Task: estimate the r2SCAN meta-GGA result for Hf8MnCo2 (C2/m).
Answer: cell volume per atom 18.7 Å3/atom

Task: estimate the r2SCAN meta-GGA result for rhombohedral F6 Pd1 Sr1 (R-3).
Answer: cell volume per atom 12.7 Å3/atom

Task: estimate the r2SCAN meta-GGA result for tetragonal Ag2 Au9 Pd1 (P4/mmm).
Answer: cell volume per atom 17.2 Å3/atom

Measurements on Zr4Ni2H9 (P-1) find a volume of 8.79 Å³/atom (298 K, diffraction).
Task: estimate the r2SCAN meta-GGA result for Zr4Ni2H9 (P-1).
Answer: cell volume per atom 8.7 Å3/atom

Q: What does r2SCAN meta-GGA give for rhombohedral Ba1 Cu1 Ga1 Zn1 (R3m)?
A: The cell volume per atom is 23.6 Å3/atom.

Q: What does r2SCAN meta-GGA give for tetragonal Co1 Rh2 Sb1 (I4/mmm)?
A: The cell volume per atom is 14.6 Å3/atom.

Task: estimate the r2SCAN meta-GGA result for Cs3PuO4(OH)2·H2O (P21/c).
Answer: cell volume per atom 16.5 Å3/atom

Task: estimate the r2SCAN meta-GGA result for TiV2Mo6 (C2/m).
Answer: cell volume per atom 15.1 Å3/atom

Task: estimate the r2SCAN meta-GGA result for tetragonal Ga1 P1 Zr4 (P4/mcc).
Answer: cell volume per atom 19.4 Å3/atom

Q: What does r2SCAN meta-GGA give for trigonal CsCm(SeO4)2 (P-3)?
A: The cell volume per atom is 19.8 Å3/atom.

Task: estimate the r²SCAN+rVV10 result for monoclinic Cl11 Hg5 K1 (C2/m).
Answer: cell volume per atom 26.7 Å3/atom

Q: What does r2SCAN meta-GGA give for hexagonal Ge3 Rh6 Si1 Sr1 (P-6m2)?
A: The cell volume per atom is 15.4 Å3/atom.